Computed values

In experiments on Nb1 Se2 (P63/mmc), the plasma energy is 2.71 eV (in the basal plane, conductivity sum rule to 8).
Task: estimate the r2SCAN+rVV10 result for Nb1 Se2 [R-3m].
Answer: Drude plasma frequency 4.06 eV, root-mean-square Fermi velocity 4.72 ×10⁵ m/s, figure of merit ρ$_{0λ}$ 15.1 ×10⁻¹⁶ Ω m², smallest principal plasma frequency 1.75 eV, ħω_p (max) 4.81 eV and ρλ product along the best axis 11.1 ×10⁻¹⁶ Ω m²

Q: What does r²SCAN give for Cd1 Cu1 H6 Ir1 [C2]?
A: The Ir–H nearest-neighbor distance is 1.67 angstrom, the Cu–H nearest-neighbor distance is 1.74 angstrom and the Cd–H nearest-neighbor distance is 2.15 angstrom.